CsCdBr3 (space group P63/mmc) by PBE+D3(BJ) => volume 34.1 A^3/atom [observed: CsCdBr3 (P63mc): volume = 34.87 Å³/atom (293 K, diffraction)]